Ta2Zr2In2AlGa (space group P4mm) (2 + 2 superlattice) was studied in rMS-RPBEl (remark: doubtful: it includes the strain energy of another functional's geometry), where its formation energy equals -0.2 eV per atom.

Within DFT (PBEsol), Cu3Ni (space group I4/mmm) is found to have a density of states within about 0.4 eV of the Fermi level of 0.496 states/eV per atom.

Within MACE-MPA-0 (machine-learned potential), BiRh2S2Sb (space group P21) (2:2 superlattice) is found to have an elastic Debye temperature of 317.2 K.

Within DFT-LDA, rock-salt PbSe (space group Fm-3m) is found to have a bulk modulus of 59 GPa. Experiment gives it a bulk modulus of 47.9 GPa (rock salt, 298 K, high-pressure neutron powder diffraction).

Within MS-PBEl, D022 Al3Ta (space group I4/mmm) is found to have a formation energy of -0.3 eV per atom. In the lab, it shows a formation enthalpy of -26.1 kcal/mol (298 K).

Within DFT (PBEsol), Mg3Pt (space group Pm-3m) is found to have a reflectance at 589 nm of 83.14 %, a refractive index at 589 nm of 0.810 and an extinction coefficient at 193 nm of 1.466.

C2CuK (space group P42/mmc) was studied in DFT (r2SCAN), where its computed band gap equals 2.0 eV.

ordered YSn0.5Ge0.5 (space group C2/m) (4:4 superlattice) was studied in DFT (r2SCAN), where its density of states within about 0.4 eV of the Fermi level equals 0.487 states/eV per atom.

AsCsCu3KPRb (space group R3m) (2:2 superlattice) was studied in DFT-LDA (remark: doubtful), where its mean electron effective mass equals 0.55 electron masses.

NbRu (space group P4/mmm) was studied in hybrid DFT (HSE06), where its density of states within about 0.4 eV of the Fermi level equals 0.838 states/eV per atom.

Ti (space group P6/mmm) was studied in r2SCAN+rVV10, where its density of states within about 0.4 eV of the Fermi level equals 1.029 states/eV per atom.

AuC4CuRb2 (space group P4/mmm) (2:2 superlattice) was studied in r2SCAN+D3(BJ), where its computed band gap equals 2.0 eV.

FeNiRh2Zr8 (space group P422) (1:1 superlattice) was studied in DFT (r2SCAN), where its formation energy equals -0.4 eV per atom.

Within r2SCAN+D3(BJ), Ga (space group Cmcm) is found to have a density of states within about 0.4 eV of the Fermi level of 0.316 states/eV per atom.

Within PET-OMAD-S (machine-learned potential), Ir2Rh2Y3Zr (space group P4/mmm) (4:4 superlattice) is found to have a shear modulus (Hill average) of 38.71 GPa, a Young's modulus (Hill average) of 105.8 GPa, an elastic constant C11 of 166.1 GPa, an elastic constant C12 of 112.9 GPa, an elastic constant C13 of 112.8 GPa and an elastic constant C33 of 175.1 GPa.

Bi4CuFe3Te4 (space group Pm) was studied in DFT (r2SCAN) (remark: not the ground state), where its mean distance from Bi to its nearest neighbour equals 2.692 Å.

Within hybrid DFT (HSE06), GeO4Ti (space group P21) (2:2 superlattice) (remark: doubtful) is found to have a hole mass (harmonic mean over directions) of 2.278 m_e.

Within DFT (PBEsol), In2O6SbSc (space group R3) (1:1 superlattice) is found to have a computed band gap of 2.1 eV.

Within PET-MAD-S 1.6 (machine-learned potential), orthorhombic Ga2Se3 is found to have a volume of 25 Å³ per atom. In the lab, Ga2Se3 (Cc) shows a volume of 24.56 Å³/atom (diffraction).

Within DFT (r2SCAN), FeGa2Ir4Zn (space group P4/mmm) is found to have a net magnetic moment of 0.6 μB per atom.

MoNbS4 (space group R-3m) (1:1 superlattice) was studied in DFT (r2SCAN) (remark: doubtful: it includes the strain energy of another functional's geometry), where its formation energy equals -0.9 eV per atom.

A 2D sheet of AsNi2Se2 was studied in SevenNet-l3i5 (machine-learned potential) (remark: doubtful: it includes the strain energy of another functional's geometry), where its formation energy equals -0.3 eV per atom.

O3SrTi (space group Amm2) was studied in DFT-LDA, where its computed band gap equals 1.8 eV. In experiments on O3SrTi (perovskite), the band gap is 3.2 eV (n-type anode, band-gap light photon energy).

Cd3Mg3SSeTe4 (space group Cm) (1:1 superlattice) was studied in DFT (PBEsol), where its formation energy equals -0.7 eV per atom.